formula; symmetry; case; observed; functional; remark; result
RuCoNi; P2_1/m; ε_biax = +1% in the (100) plane; -; PBEsol; -; "cell parameter a 4.317 Å; b 2.581 Å; unit-cell parameter c 6.234 Å; density 10.46 g cm⁻³; average distance from each atom to its closest neighbor 2.486 Å; distance from cobalt to the closest atom in its first coordination shell 2.484 Å"
MgZnO2; P-4m2; -; MgZnO2 (alloy, P63mc): band gap = 4.5 eV (film); GW (G₀W₀@PBE); -; computed lowest direct bandgap 3.757 eV
Fe2AlO4 spinel; Fd-3m; +1.5% biaxial strain in (111), no Poisson relaxation; -; PBEsol; -; "DOS within ~0.4 eV of E_F 0.441 states/eV per atom; DOS spin polarization near E_F -74.55 %; largest on-site spin moment 3.833 μB; strain energy per atom 5.997 meV/atom; mean in-plane normal stress in the tension-positive convention 6.564 GPa"
Ge2ZrTiO6; P4/mmm; -; -; r2SCAN; -; volume 12.8 A^3/atom
LiH; Fm-3m; -; highest zone-centre phonon = 592.4 cm⁻¹; PBE; without LO-TO splitting; highest phonon wavenumber at q = 0 (without LO–TO splitting) 588 1/cm
TaNbO5; Pmm2; -; -; PBE0@PBE; -; computed band gap 4.55 eV
RbMnFeF6; C2/c; -; -; r2SCAN; -; net spin moment 0.00 μB per atom
GeSi2O6; C2; [001] axis strained uniaxially by -2%; -; PET-OMAD-S (machine-learned potential); -; "strain energy per atom 1.413 meV/atom; uniaxial normal stress (compression negative) -1.750 GPa"
Rb3K2Fe3O6; I-42d; -; -; PBE+U; -; net spin moment 0.21 μB per atom
Sr2SnPbO6; Fm-3m; -; -; MACE-MPA-0+D3(BJ) (machine-learned potential); -; volume 14.6 A^3/atom
WO3; P4/nmm; +2.25% axial strain along [001] at fixed cross-section; -; PBEsol; -; frequency of the lowest Γ-point optical mode (negative values denote imaginary frequencies) -134.0 1/cm
RuNiGeSi; P4mm; -; -; PBE; -; volume 12.9 A^3/atom
CrZnSSe; Cm; -; -; LDA; "not the ground state; doubtful: it includes the strain energy of another functional's geometry"; formation enthalpy -0.43 eV per atom
NbMo3S8; P-6m2; ε_biax = -3% in the (0001) plane; -; GFN1-xTB (tight binding); doubtful: it relaxed to a cell whose proportions differ from the given one's by over 8%; volume 16.5 A^3/atom
ScBN2; Cm; -2% biaxial strain in the (001) plane; -; CHGNet 0.3.0 (machine-learned potential); -; "strain energy per atom 8.068 meV/atom; mean in-plane normal stress in the tension-positive convention -6.688 GPa"
SnGeSe4; -; freestanding sheet, ε_biax = -2.4% in plane; -; PBE; -; ionization energy 5.56 eV